Computed values

trigonal Zr₆CO₂ [No. 162] | r2SCAN meta-GGA | stiffness matrix element C33: 286.1 GPa | stiffness matrix element C44: 58.04 GPa | Poisson's ratio (Hill): 0.315 | v_L (polycrystal): 6.219 km s⁻¹ | S-wave velocity of the polycrystalline material: 3.229 km s⁻¹ | elastic-constant Debye temperature T_D: 424.8 K
GeSeTe, ultrathin sheet, +1% biaxial strain in its plane | SOGGA | lowest q = 0 optical phonon frequency ν_opt (minus sign if imaginary): 74.45 cm^-1
rhombohedral NbBiBa₂O₆ [No. 146] | rev-vdW-DF2 | formation enthalpy: -2.6 eV atom⁻¹
L21 AlCo₂Ta, -0.5% biaxial strain in the (001) plane | GGA-PBEsol (remark: doubtful: the smearing may have much effect on the result) | magnetic moment: 0.5 μB/atom [experiment: unstrained AlCo2Ta (Fm-3m): saturation moment per atom = 0.375 μB]